Calculated properties

PdPt3Ge2Si2 (space group Pm); DFT-PBEsol; mean distance from the Pt site to its 10 nearest neighbours: 2.694 Å
NbW3O8 (space group Cmmm), uniaxial strain ∥ [001]: +4.5%; PET-OMAD-S (machine-learned potential) (remark: doubtful: the cells may differ in a second way, such as a distortion that only some of them made, so their differences needn't come from the stated change); volume: 11.4 Å³ per atom
TiSnS4, sheet, +2.4% biaxial strain in its plane; DFT-PBE; energy relative to the unstrained cell: 9.586 meV/atom; mean in-plane stress, positive in tension: 1.760 N/m
HfTi3Si4 (space group Pm), -3% biaxial strain in the (001) plane; PET-MAD-S 1.6 (machine-learned potential); volume: 14.8 Å³ per atom
hexagonal close-packed Mg; EAM (force field); volume: 22.8 Å³ per atom [lab value: volume = 23.24 Å³/atom (diffraction)]
PbBi2Se4, sheet, +1% uniaxial strain in its plane, at right angles to a shortest lattice vector; WC; theoretical smallest direct gap: 1.190 eV
ordered W0.5Mo0.5 (space group Cmmm); DFT-r2SCAN; formation energy: 0.00 eV per atom
Mg4GeSiO8 (space group P3m1), +3% biaxial strain in the (0001) plane, other dimensions held; HSE06@PBE; theoretical smallest direct gap: 5.303 eV
GeSiO4 (space group C2), +0.75% biaxial strain in the (001) plane; DFT (LDA); mean electron effective mass: 0.62 electron masses
SiC (space group I-4m2), -2% equibiaxial strain in (001); Tersoff (force field); energy relative to the unstrained cell: 7.885 meV/atom; mean in-plane stress, positive in tension: -5.962 GPa
fluorite-type CoSi2 (space group Fm-3m); DFT-PBE; volume: 12.9 Å³ per atom [lab value: volume = 12.87 Å³/atom (diffraction)]
ZrSiO4 (space group Cmmm); SevenNet-l3i5 (machine-learned potential); volume: 10.7 Å³ per atom [lab value: ZrSiO4 (I41/amd): volume = 10.94 Å³/atom (diffraction)]
Gd3CeO4 (space group Amm2); SevenNet-0 (machine-learned potential) (remark: without LO-TO splitting); highest zone-center phonon frequency: 327 cm⁻¹
Mg2Cd4ZnSe7 (space group R3m), uniaxial strain ∥ [0001]: +2%; PET-OMAD-S (machine-learned potential); energy relative to the unstrained cell: 1.999 meV/atom; uniaxial stress, positive in tension: 1.228 GPa
BaSrZr2O6 (space group Fm-3m), +1.12% shear strain between [110] and [001]; rigid-ion Morse (force field); energy relative to the unstrained cell: 0.443 meV/atom; shear stress: 0.869 GPa
MoFeCu2 (space group Pmmm), lattice parameters set to MoFePt2 values; DFT-PBEsol; density of states within about 0.4 eV of the Fermi level: 0.967 states/eV per atom; largest spin moment on one atom: 2.624 μB